Simulation summary

Crystal, Symmetry, System, Functional, Remark, Result, experiment
Mg2SnSiAs4, "I-4, #82", -, r²SCAN, -, average volume per atom 25.5 A^3/atom, -
CuBiO2, "Immm, #71", "point defect S_O, 1 out of 16", LDA, doubtful: it includes the strain energy of another functional's geometry, substitutional energy 2.66 eV, -
Cs2Ni3S4 (110), "Fmmm, #69", d_slab = 5.0 Å, r²SCAN, -, γ_surf 0.68 J m-2, -
Cs2BiF6 (110), "Fm-3m, #225", d_slab = 9.9 Å, r²SCAN, -, γ_surf 0.08 J m-2, -
V3Ni, "Pm-3n, #223", "point defect Sb_Ni, 1 out of 8", r²SCAN, -, unit-cell parameter a 4.675 angstrom; average distance from the dopant site to its 12 nearest neighbors 2.683 angstrom; lattice volume change on a per-atom basis 2.553 %, -
Ti4NbC3N2, "R-3m, #166", -, r²SCAN, -, electronic density of states near the Fermi level (within about 0.4 eV) 0.297 states/eV per atom, -
MgIrP (010), "P21/c, #14", d_slab = 10.3 Å, r²SCAN, -, electronic density of states near the Fermi level (within about 0.2 eV) 0.344 states/eV per atom, -
Al2BPAs2, "P3m1, #156", -, LDA, doubtful: it includes the strain energy of another functional's geometry, formation enthalpy -0.11 eV/atom, -
Ga6AlAs7, Imm2, "neutral Ga-on-As antisite (site 3 of 4), 28-atom cell, from the pure elements", PET-OMAD-S (machine-learned potential), -, defect formation energy 1.90 eV, -
Cu8Si (101), "I4/mmm, #139", d_slab = 13.1 Å, HSE06, -, electronic density of states near the Fermi level (within about 0.2 eV) 0.215 states/eV per atom, -
V3W2Al, "P4/mmm, #123", -, PBEsol, -, wavenumber of the lowest-lying optical phonon at the Brillouin zone centre (negative if imaginary) 106.5 1/cm, -
B1 InAs, -, "point defect Na_In, 1 out of 16", HSE06, doubtful: it includes the strain energy of another functional's geometry, substitutional energy -0.02 eV, -
MnPt3O6, "Cmmm, #65", "neutral point defect O_i, cell size N_atoms = 30", MGGAC, not the ground state, total spin magnetic moment of the cell 14.99 μ_B; maximum local spin moment 4.501 μ_B, -
Mn2FeGe (110), "F-43m, #216", d_slab = 4.0 Å, PBEsol+DMFT, -, max. long-lived d moment (PM state) 3.777 μ_B; highest instantaneous on-site magnetic moment of the d electrons 3.882 μ_B, -
Fe2Co2Ni3Au5, Cm, -, PBEsol, -, average volume per atom 13.5 A^3/atom, -
Ba2CuF6, "Cmce, #64", -, PET-OMat-S (machine-learned potential), -, average volume per atom 16.2 A^3/atom, volume 15.09 Å³/atom (diffraction)
Au5Ag6Cu (001), "Immm, #71", d_slab = 6.0 Å, r²SCAN, doubtful, electronic density of states near the Fermi level (within about 0.2 eV) 0.335 states/eV per atom, -
V2RhC, "P63/mmc, #194", -, HSE06, -, calculated bandgap energy 0.00 eV, -
Mg4Ti2SiGeN8, Pm, -, r²SCAN, -, average volume per atom 11.8 A^3/atom, -
Sn2Si4C3Ge3, "Pm, #6", "neutral point defect Si_Sn (next to 1 C), cell size N_atoms = 24", r²SCAN, -, largest host-atom relaxation distance 0.283 angstrom, -
CoPt2 (10-10), "P-62m, #189", d_slab = 18.9 Å, LDA, -, calculated bandgap energy 0.00 eV, -
MnAgAl2 (110), "P4/mmm, #123", d_slab = 7.9 Å, LDA, -, electronic density of states near the Fermi level (within about 0.2 eV) 0.584 states/eV per atom; maximum local spin moment 3.412 μ_B, -
LaNiAuSn2, Cmme, -, SG4, -, electronic density of states near the Fermi level (within about 0.4 eV) 0.434 states/eV per atom, -
MoVS4, -, "neutral V-on-Mo antisite in a sheet, 36-atom cell", PBEsol, -, electron work function 6.00 eV, -